Calculated properties

According to r2SCAN, Ba<sub>2</sub>ZnTeO<sub>6</sub> [No. 12] has a computed bandgap energy of 2.78 eV. Experiment gives Ba2ZnTeO6 (12-layer polytype, R-3m) a band gap of 3.52 eV (powder, UV-visible absorption). At the r2SCAN level, Nd<sub>2</sub>Ni<sub>2</sub>In [No. 127] (remark: 4f levels left out) shows a computed bandgap energy of 0.00 eV. At the HSE06 level, RbSbCl6 [C2/c] shows a computed bandgap energy of 3.40 eV. At the HSE06 level, Mg8ZnN6 [C222] shows a computed bandgap energy of 2.12 eV.